Simulation summary

[rVV10] Zn2OCl2 (Fddd), +1.5% uniaxial strain along [001]: calculated band gap = 2.20 eV
[PET-OMAD-S (machine-learned potential)] In7AlSb8 (Pmm2), -4.5% uniaxial strain along [001], other dimensions held: energy relative to the unstrained cell = 16.92 meV/atom, uniaxial stress, positive in tension = -5.064 GPa
[PET-OMAD-S (machine-learned potential)] tetragonal ordered MgSi₀.₂₅Ge₀.₇₅N₂ (P4̄): elastic constant C44 = 132.2 GPa, Poisson's ratio (Hill average) = 0.285, longitudinal speed of sound in a polycrystal = 7.976 km/s, transverse speed of sound in a polycrystal = 4.377 km/s, elastic Debye temperature = 643.8 K
[LDA] tetragonal Ti₂Co (I4/mcm): calculated band gap = 0.00 eV [expt.: Ti2Co (Fd-3m): band gap 0 eV (a metal, no gap)]
[SevenNet-0 (machine-learned potential)] triclinic K₂SrZn₂Se₃S (P1̄): shear modulus (Hill average) = 9.88 GPa, Young's modulus (Hill average) = 25.97 GPa, highest zone-centre vibration of the computed cell = 285.5 cm⁻¹, energy relative to the Cm order = -7.779 meV/atom, Poisson's ratio (Hill average) = 0.315, longitudinal speed of sound in a polycrystal = 3.160 km/s
[HSE06+D3(BJ)] rhombohedral SnS₂ (R3̄m): calculated band gap = 2.28 eV [expt.: SnS2 (P-3m1): band gap 2.22 eV (single crystal, n-type, grown by chlorine vapor transport)]
[r2SCAN+rVV10] trigonal CuSc₂AlO₅ (P3m1): energy of formation = -2.84 eV per atom
[LDA] Pt4Co4Al (I4/mmm): energy of formation = -0.25 eV per atom
[r2SCAN+rVV10] trigonal MoSn₃Se₈ (P3m1): lattice constant a = 3.730 Å, lattice constant c = 24.93 Å, density = 5.989 g/cm³, mean distance to the nearest neighbour = 2.670 Å
[PBEsol+DMFT] FeMn2PtNi4 (Pmmm) (remark: not the ground state): largest lasting moment of a d shell in the paramagnet = 3.591 μB, largest instantaneous moment of a d shell = 3.744 μB
[PET-MAD-S 1.6 (machine-learned potential)] orthorhombic Cs₃NbO₂S₂ (Imm2) (remark: doubtful: it relaxed to a cell whose proportions differ from the given one's by over 8%; without LO-TO splitting): top optical phonon = 837 cm⁻¹
[r²SCAN] orthorhombic TaMoRuIr₅ (Pmm2): volume = 14.6 Å³ per atom